Hf4C3N in Pm-3m, #221, carbon-site phosphorus (P_C), sublattice concentration 1/12
functional: DFT (PBEsol)
remark: doubtful: the k-mesh, or the interpolation on it, may be too coarse
density of states within about 0.4 eV of the Fermi energy: 0.199 states/eV per atom

Co2HfSi2 in I4/mmm, #139, neutral silicon monovacancy (V_Si), biaxially strained by -1.5% in the (001) plane (ordered-cell indices), supercell of 25 atoms, chemical potentials of the pure elements
functional: DFT (PBE)
formation energy E_f: 3.3 eV

hcp Tc in P63/mmc, (10-10) surface, 7.1 Å film
functional: DFT (PBE)
theoretical electronic band gap: 0.0 eV
experimental value: bulk Tc (P63/mmc): band gap 0 eV (a metal, no gap)

SnPt2S3Se3 in P3m1, #156, neutral interstitial tin (Sn_i), 36-atom simulation cell
functional: r²SCAN+D3(BJ)
largest host-atom relaxation distance: 0.412 Å

ordered Sc0.5Al0.5N(10-10) in R-3m, #166, 4.4 Å thin film
functional: RPBE
remark: doubtful: it includes the strain energy of another functional's geometry
surface energy: 2.3 J m⁻²

AgCuZn2(110) in P4/mmm, #123, 4.3 Å thin film
functional: DFT (PBE)
WF: 4.3 eV

FeI2 in P-3m1, sheet, 4 layers
functional: rev-vdW-DF2
density of states within about 0.2 eV of the Fermi energy: 1.106 states/eV per atom
spin polarisation of the electronic states near the Fermi level: -96.59 %
maximum atom-resolved spin moment: 3.361 μ_B

In2Y3Al3N8 in Pm
functional: PET-OMat-S+D3(BJ) (machine-learned potential)
E_form: -1.1 eV/atom